Computed values

PET-MAD-S 1.6 (machine-learned potential) predicts that simple cubic Bi (at 2 GPa) has an average volume per atom of 33.1 A^3/atom. As measured, Bi (R-3m) at ambient pressure has a volume of 35.38 Å³/atom (diffraction).

DFT (PBE) gives MgSnO3 (C2/m) an average volume per atom of 12.3 A^3/atom.

AM05 gives Ba3N (P63/mcm) an average volume per atom of 40.3 A^3/atom.

DFT (PBE) gives SnSi₂O₆ (C2) an average volume per atom of 14.9 A^3/atom.

DFT-LDA gives SnGe₅N₈ (R3̄m) an average volume per atom of 10.3 A^3/atom.

DFT (PBE) gives vacancy-ordered double perovskite Rb₂SnBr₆ an average volume per atom of 37.0 A^3/atom.

DFT (PBEsol) predicts that SnGeTe₂ (Cm) (-0.5% biaxial strain in the (100) plane) has an average volume per atom of 28.2 A^3/atom.

DFT-LDA gives HgZnTe2 (P3m1) (-1.5% biaxial strain in the (0001) plane) an average volume per atom of 30.3 A^3/atom.

PET-MAD-S 1.6 (machine-learned potential) predicts that B31 NiSi (-0.5% uniaxial strain along [010]) has an average volume per atom of 11.9 A^3/atom. In the lab, unstrained NiSi (Pnma) shows a volume of 12.09 Å³/atom (diffraction).

DFT (PBEsol) gives In₂AlSb₃ (I4̄m2) an average volume per atom of 33.2 A^3/atom.

DFT-LDA gives Ag₄Cu₃Al (Pmm2) (+1% biaxial strain in the (100) plane) an average volume per atom of 14.3 A^3/atom.

DFT (PBEsol) predicts that LaMnSi₂ (Cmcm) has an average volume per atom of 17.9 A^3/atom. Experiment gives it a volume of 18.86 Å³/atom (293 K, diffraction).